Q: What does LDA give for a two-dimensional structure of α-germanium monoselenide (Pnma, No. 62) (2 layers)?
A: The electron affinity χ is 3.83 eV.
Experiment gives GeSe (Pnma) an electron affinity of 4.27 eV (ionisation energy less the band gap).